| Crystal | Space group | System | Method | Remark | Result | expt. |
|---|---|---|---|---|---|---|
| Hf2ZrNbO8 | Amm2 | - | MACE-MPA-0 (machine-learned potential) | - | minimum optical phonon frequency ω_min at the Γ point (imaginary modes negative) 64.76 1/cm | - |
| FeCoPdNi | Pmmm | -1.5% uniaxial strain along [010] | SevenNet-l3i5 (machine-learned potential) | - | volume per atom 12.2 Å³ per atom | - |
| In2GaAlSb4 | P-4m2 | -1.2% biaxial strain in the (001) plane | MACE-MPA-0 (machine-learned potential) | - | strain energy E_s 1.634 meV atom⁻¹; half-trace of the in-plane stress tensor (compression negative) -0.668 GPa | - |
| Li5TaO5 | C2/m | - | PBE | - | volume per atom 9.9 Å³ per atom | - |
| ordered SnZr0.5Ti0.5O3 | R3m | - | MACE-MPA-0 (machine-learned potential) | - | bulk modulus K 97 GPa | - |
| ordered WSe1.5Te0.5 | - | freestanding sheet | PBEsol | doubtful | electron affinity χ 3.44 eV | - |
| cubic AlLaO3 | - | - | vdW-DF | - | average electron effective mass 0.74 m₀ | - |
| wurtzite GaP | P63mc | -0.8% biaxial strain in the (10-10) plane | GW (G0W0@PBE) | - | computed energy band gap 1.96 eV | GaP (wurtzite, P63mc): band gap = 2.13 eV (nanostructure, 4 K) |
| Lu2TaPO8 | Cm | - | SevenNet-l3i5 (machine-learned potential) | - | enthalpy of formation -2.85 eV/atom | - |
| W2MoV3Si3 | I4mm | - | PET-MAD-S 1.6 (machine-learned potential) | - | enthalpy of formation -0.22 eV/atom | - |
| ordered Sc0.5In0.25Al0.25N | P4/mmm | - | PET-OMAD-S (machine-learned potential) | - | minimum optical phonon frequency ω_min at the Γ point (imaginary modes negative) -41.00 1/cm | - |
| double perovskite Cs2AgInF6 | - | - | PBEsol | - | density ρ 5.466 g cm⁻³; ⟨d_NN⟩ 2.342 Å; a-axis lattice constant 9.013 Å; mean distance d_avg of the 6 nearest atoms from the Ag site 2.418 Å | - |